Calculated properties

* tetragonal BrCa2ClH2 (P4mm), biaxially strained by -1% in the (001) plane: PBE+D3(BJ) static dielectric constant 8.8
* α-PbO2-type GeO2: PBEsol static dielectric constant 14.1; vs experimental value: GeO2 (P42/mnm): static permittivity 14.5 (single crystal, in the basal plane, infrared reflectance)
* trigonal AlInN2 (P3m1), biaxially strained by +1% in the (0001) plane: PBE (remark: doubtful) static dielectric constant 11.4
* trigonal CdMgSe3Zn (P3m1): PBE (remark: doubtful) static dielectric constant 9.9
* rhombohedral MgO2Zn (R3m): PBE static dielectric constant 7.8
* orthorhombic Al2GaN3 (Immm), -0.8% uniaxial deformation along [100]: PBEsol static dielectric constant 24.7
* tetragonal O6PbSnTi2 (P4mm): PBE static dielectric constant 33.6
* monoclinic GeMg2N4Si (Pc), external pressure of 2.5 GPa: PBEsol static dielectric constant 8.8
* cubic BaI2 (Fm-3m): PBE static dielectric constant 9.4
* t-HfO2, external pressure of 2 GPa: LDA static dielectric constant 48.1; vs experimental value: HfO2 (phase not stated) at ambient pressure: static permittivity 25 (298 K)
* rock-salt CaSe (Fm-3m), +1.12% shear strain between [001] and [110]: PBEsol static dielectric constant 12.0; vs experimental value: unstrained CaSe (Fm-3m): static permittivity 7.8
* rhombohedral PtS7SeSn3 (R3m), +1% uniaxial deformation along [0001]: PBEsol (remark: doubtful) static dielectric constant 13.7